At the PBEsol level, a sheet of ZrNBr (in-plane εxx = εyy = +1%) shows an ionisation energy of 6.41 eV.
According to r2SCAN, Li2Ag4CoO4 (space group P42/nmc) has a max. atomic spin moment ms of 2.690 Bohr magnetons.
According to PBE, NiAs-type CrAs (space group P63/mmc) has a N(E) within ~0.2 eV of EF of 0.583 states/eV per atom, an average Fermi velocity of 3.900 10⁵ m/s, a spin polarization around the Fermi energy of 22.69 % and a max. atomic spin moment ms of 2.339 Bohr magnetons. Measurements on CrAs (Pnma) find an ordered moment of 1.7 μB (for Cr, by neutron diffraction).
According to r2SCAN, Ru4GeSi3 (space group R3) (biaxially strained by -1.5% in the (0001) plane) has a lattice parameter a of 6.585 Å, a c-axis lattice parameter of 8.373 Å, a theoretical density of 8.891 g/cm³, an average nearest-neighbor distance of 2.385 Å, a distance from germanium to the closest atom in its first coordination shell of 2.442 Å and a distance from Ge to its farthest first-shell neighbor of 2.943 Å.
According to PBE, half-Heusler TiNiSn (space group F-43m) (+2.25% biaxial strain in the (001) plane) has a volume of 18.1 Å3/atom. In the lab, unstrained TiNiSn (F-43m) shows a volume of 17.47 Å³/atom (diffraction).
According to PET-OMat-S (machine-learned potential), Ti3TaNb4Ru8 intermetallic (space group P4mm) has a lowest optical phonon frequency at Γ (imaginary shown as negative) of 32.58 cm⁻¹.
At the LDA level, MoLaMgTlO6 (space group F-43m) shows a hole effective mass (harmonic mean over directions) of 1.036 m0.
According to PBEsol, wurtzite ZnSe (space group P63mc) (remark: doubtful) has a K0 of 69 GPa. When ZnSe (zincblende, F-43m) is measured, the bulk modulus is 62.4 GPa.
According to SevenNet-0 (machine-learned potential), ZrO2 (zirconium oxide) (space group Pbcn) has a volume of 13.2 Å3/atom. In experiments on ZrO2 (P21/c), the volume is 11.72 Å³/atom (diffraction).
According to PBEsol, CoAgZn2 intermetallic (space group P4/mmm) (biaxially strained by -0.5% in the (001) plane) (remark: doubtful) has a N(E) within ~0.2 eV of EF of 0.537 states/eV per atom.
At the MS2 level, ZnTeO4 (space group F-43m) shows an electron effective mass of 0.28 m0.
According to PBEsol, TiGeSi (space group C2/c) (biaxially strained by -0.8% in the (001) plane) has a lattice parameter a of 4.843 Å, a lattice constant b of 8.299 Å, a c-axis lattice parameter of 4.951 Å, a theoretical density of 5.681 g/cm³, an average nearest-neighbor distance of 2.563 Å and a distance from silicon to the closest atom in its first coordination shell of 2.554 Å.
At the r2SCAN level, orthorhombic ScLaO3 (space group Pnma) (uniaxial strain ∥ [100]: +3%) shows a volume of 13.5 Å3/atom. Measurements on unstrained ScLaO3 (Pnma) find a volume of 13.31 Å³/atom (diffraction).
According to HSE06, TaNb3N4 (space group Pmm2) (at 1.5 GPa) has a calculated minimum direct band gap of 1.242 eV.
At the PBEsol level, SrH2 (strontium hydride) (space group Fm-3m) shows a volume of 16.2 Å3/atom. In the lab, SrH2 (Pnma) shows a volume of 14.93 Å³/atom (293 K, diffraction).
At the PET-OMat-S (machine-learned potential) level, Fe2PtNi5 (space group Pmmm) (-1.2% biaxial strain in the (100) plane) shows a volume of 11.6 Å3/atom.
According to rev-vdW-DF2, Ga2SbI (space group P-6m2) has a volume of 34.4 Å3/atom.
At the PET-MAD-S 1.6 (machine-learned potential) level, InAl3N4 (indium aluminum nitride) (space group Cm) shows a volume of 11.6 Å3/atom.
At the HSE06 level, IrCo3Si4 (space group R3) (+1.5% shear strain between [0001] and [1-100]) (remark: doubtful: the step to a band edge, which was taken from another method's bands, may not hold here) shows a calculated minimum direct band gap of 0.187 eV.
According to r2SCAN, Hg2AuBi intermetallic (space group F-43m) (under 1.5 GPa pressure) has a volume of 23.6 Å3/atom.
At the HSE06 level, a sheet of GeBi2Te4 (in-plane εxx = εyy = +3%) (remark: doubtful) shows a conduction band minimum below the vacuum level of 4.70 eV.
At the LDA level, Be2Hf2AlSb (beryllium hafnium aluminum antimonide) (space group P-6m2) (biaxially strained by -1.6% in the (0001) plane) shows a N(E) within ~0.2 eV of EF of 0.141 states/eV per atom, a strain energy per atom of 6.724 meV per atom and a ⟨σ∥⟩ (tension positive) of -4.420 GPa.
According to rSCAN, a sheet of FeBr2 has a N(E) within ~0.2 eV of EF of 0.719 states/eV per atom, a spin polarization around the Fermi energy of -100 % and a max. atomic spin moment ms of 3.472 Bohr magnetons.
At the GFN1-xTB (tight binding) level, B1 InN (uniaxial strain ∥ [001]: +0.75%) (remark: without LO-TO splitting) shows a highest-frequency Γ mode without LO–TO splitting of 260 cm⁻¹. In the lab, InN (F-43m) shows a highest zone-centre phonon of 457 cm⁻¹ (film, Raman scattering).